DFT results

Q: What does PET-OMat-S (machine-learned potential) give for In3GaAsBi3 (Pmm2, orthorhombic)?
A: The mean atomic volume is 35.8 Å3/atom.

Task: estimate the PET-OMat-S (machine-learned potential) result for Pt2Co3Si10 (R-3m, rhombohedral).
Answer: mean atomic volume 14.2 Å3/atom

Task: estimate the PET-OMat-S (machine-learned potential) result for TaPO5 (C2/c).
Answer: mean atomic volume 13.4 Å3/atom
In experiments on TaPO5 (P21/c), the volume is 14.08 Å³/atom (diffraction).

Task: estimate the rev-vdW-DF2 result for α-AuO2F6 (at 2 GPa).
Answer: mean atomic volume 12.1 Å3/atom
As measured, AuO2F6 (P-1) at ambient pressure has a volume of 13.06 Å³/atom (diffraction).

Q: What does CHGNet 0.3.0+D3(BJ) (machine-learned potential) give for CuAlW2O8 (P2, monoclinic)?
A: The mean atomic volume is 10.7 Å3/atom.

Task: estimate the PBE result for W2IrNi (Pmmm).
Answer: mean atomic volume 14.4 Å3/atom

Task: estimate the MACE-MPA-0+D3(BJ) (machine-learned potential) result for ordered W0.25Mo0.75Se0.75S0.75Te0.5 (Pm, monoclinic) (+4.5% biaxial strain in the (001) plane).
Answer: mean atomic volume 22.0 Å3/atom

Task: estimate the LDA result for vacancy-ordered double perovskite Cs2TeCl6 (Fm-3m, cubic) (-0.5% uniaxial strain along [110]).
Answer: mean atomic volume 28.6 Å3/atom
As measured, unstrained Cs2TeCl6 (Fm-3m) has a volume of 31.65 Å³/atom (diffraction).

Task: estimate the rVV10 result for NbMoTe4 (P-6m2, hexagonal).
Answer: mean atomic volume 27.2 Å3/atom

Task: estimate the PBEsol result for C11b Cr2Al.
Answer: mean atomic volume 12.2 Å3/atom

Task: estimate the r2SCAN+rVV10 result for Al3Te2S (I4/mmm) (at 3 GPa).
Answer: mean atomic volume 21.4 Å3/atom

Task: estimate the revTPSS result for ordered Sr0.5Ca0.5SnO3 (Fm-3m, cubic).
Answer: mean atomic volume 13.4 Å3/atom

Task: estimate the PET-OMAD-S (machine-learned potential) result for CaCuO2 (Cmcm, orthorhombic).
Answer: mean atomic volume 12.3 Å3/atom

Task: estimate the PBE result for CaAgP (P-62m, hexagonal) (+1% uniaxial strain along [0001]).
Answer: mean atomic volume 20.3 Å3/atom
Experimentally, unstrained CaAgP (P-62m) has a volume of 19.93 Å³/atom (diffraction).

Task: estimate the rev-vdW-DF2 result for V2OTeI2 (P4mm, tetragonal) (at 4 GPa).
Answer: mean atomic volume 20.9 Å3/atom

Q: What does PBEsol give for MnPd (R-3m, rhombohedral) (remark: not the ground state)?
A: The mean atomic volume is 14.4 Å3/atom.
Experimentally, MnPd (P4/mmm) has a volume of 14.84 Å³/atom (diffraction).

Task: estimate the LDA result for Na2CaSnO4 (C2/m, monoclinic) (+1.6% biaxial strain in the (010) plane).
Answer: mean atomic volume 12.6 Å3/atom

Task: estimate the SevenNet-0 (machine-learned potential) result for TiNbO4 (P-4m2, tetragonal).
Answer: mean atomic volume 10.4 Å3/atom

Task: estimate the PBEsol result for PtCuAsS2 (Cmc2_1, orthorhombic) (-1.2% uniaxial strain along [010]).
Answer: mean atomic volume 17.1 Å3/atom
When unstrained PtCuAsS2 (Cmc21) is measured, the volume is 17.45 Å³/atom (diffraction).

Task: estimate the PBEsol result for B19 WIr.
Answer: mean atomic volume 14.7 Å3/atom
In the lab, WIr (Pmma) shows a volume of 14.78 Å³/atom (diffraction).

Task: estimate the PBE result for PbSi5N8 (Pm, monoclinic).
Answer: mean atomic volume 11.6 Å3/atom

Task: estimate the PET-MAD-S 1.6 (machine-learned potential) result for ordered InP0.5As0.25Sb0.25 (R3m, rhombohedral) (+0.8% biaxial strain in the (0001) plane).
Answer: mean atomic volume 28.8 Å3/atom

Task: estimate the PET-MAD-S 1.6 (machine-learned potential) result for Ba (Im-3m, cubic).
Answer: mean atomic volume 63.0 Å3/atom
When Ba (Im-3m) is measured, the volume is 62.50 Å³/atom (5 K, diffraction).

Q: What does rVV10 give for Au8WSSe6 (P3m1, trigonal)?
A: The mean atomic volume is 25.1 Å3/atom.

Q: What does PBEsol give for Sn3SiO8 (C2)?
A: The mean atomic volume is 12.8 Å3/atom.

Task: estimate the MACE-MPA-0 (machine-learned potential) result for LiTiO3 (P4mm, tetragonal).
Answer: mean atomic volume 11.9 Å3/atom

Task: estimate the r2SCAN result for Zr10AlPb6Sn (P-31m, trigonal).
Answer: mean atomic volume 22.7 Å3/atom

Task: estimate the PBEsol+D3 result for CaZn2As2 (P-3m1, trigonal).
Answer: mean atomic volume 19.9 Å3/atom
In experiments on it, the volume is 21.03 Å³/atom (diffraction).

Q: What does PBEsol give for MoMn3Zn4 (P4/mmm, tetragonal)?
A: The mean atomic volume is 13.2 Å3/atom.

Task: estimate the PBE result for ordered InP0.5As0.5 (R3m, rhombohedral).
Answer: mean atomic volume 28.0 Å3/atom

Task: estimate the PET-OMat-S (machine-learned potential) result for FeSi-type OsSi (P213).
Answer: mean atomic volume 13.8 Å3/atom
As measured, it has a volume of 13.22 Å³/atom (diffraction).

Q: What does rev-vdW-DF2 give for ZnSnS2 (Imma, orthorhombic)?
A: The mean atomic volume is 24.2 Å3/atom.